formula; symmetry; system; method; remark; result; experiment
CaZnAsI; R-3m, no. 166; -; SOGGA; -; theoretical smallest direct gap 0.620 eV; -
RhPd2Pt2; C2/m, no. 12; -; rSCAN; -; density of states within about 0.2 eV of the Fermi level 1.806 states/eV per atom; -
C11H15AuCl2N2O2; P1, no. 1; -; r2SCAN+D3(BJ); -; volume 9.9 Å³ per atom; volume 10.55 Å³/atom (296 K, diffraction)
Mo2Ni; I4/mcm, no. 140; biaxially strained by -0.8% in the (001) plane; EAM (force field); -; volume 14.1 Å³ per atom; -
NbCo2; P6_3/mmc, no. 194; biaxially strained by -0.8% in the (0001) plane; rVV10; doubtful; net moment 0.00 μB per atom; -
KCaSbCl6; P312; -; HSE06; doubtful: two programs disagree under PBEsol; lattice constant c 6.825 Å; -
GeBi3O7; C222_1, no. 20; -; MACE-MPA-0 (machine-learned potential); -; energy of formation -1.43 eV per atom; -
C13H16Ru; P-1; at 6 GPa; HSE06+D3(BJ); doubtful: the cell isn't fully relaxed; lowest optical phonon at the zone centre (negative if imaginary) 66.51 cm⁻¹; -
Mo3Si4C7; R3m, no. 160; at 5 GPa; r2SCAN; -; change in volume -2.101 %; -
Ir7Mn2; P-31m, no. 162; -; PBEsol; not the ground state; "density 19.99 g/cm³; mean distance to the nearest neighbour 2.609 Å; lattice constant a 4.632 Å; lattice constant c 6.509 Å; mean distance from the Mn site to its 12 nearest neighbours 2.641 Å"; -
Mg3SnSi2O8; C2/m, no. 12; -; r2SCAN; -; mean electron mass 2.15 electron masses; -
K2SnHfSe4; Cmmm; P2/m order with 62% unlike pairs; r2SCAN; -; energy relative to the P2/m order with 46% unlike pairs 268.4 meV/atom; -
GeI3; R-3, no. 148; -; mTASK; -; hole mass (harmonic mean over directions) 1.833 m_e; -
HfZrO6; Pm, no. 6; -; AK13; doubtful; hole mass (harmonic mean over directions) 6.335 m_e; -
CdIn2GeP4; I-42m, no. 121; -; MACE-MPA-0 (machine-learned potential); -; bulk modulus 67 GPa; -
MnBAsO; Pmc2_1, no. 26; at 12 GPa; PBEsol+DMFT; -; "largest lasting moment of a d shell in the paramagnet 3.479 μB; largest instantaneous moment of a d shell 3.648 μB"; -